Simulation summary

MACE-MPA-0+D3(BJ) (machine-learned potential) gives CdO2Zn (R3m) a V/N of 14.2 Å³ per atom. PBEsol gives Hf2NaO6Sb (I-42m) a directionally averaged hole effective mass (harmonic mean) of 1.666 m_0. PBE gives rock-salt TaC (Fm-3m) a lattice constant a of 4.475 Å, a ρ_calc of 14.30 g/cc and a ⟨d_NN⟩ of 2.237 Å. Measurements on it find a = 4.455 Å and a density of 14.48 g/cm³ (theoretical (fully dense)). PBEsol gives CoMo2RuTa4 (R-3m) a V/N of 15.5 Å³ per atom.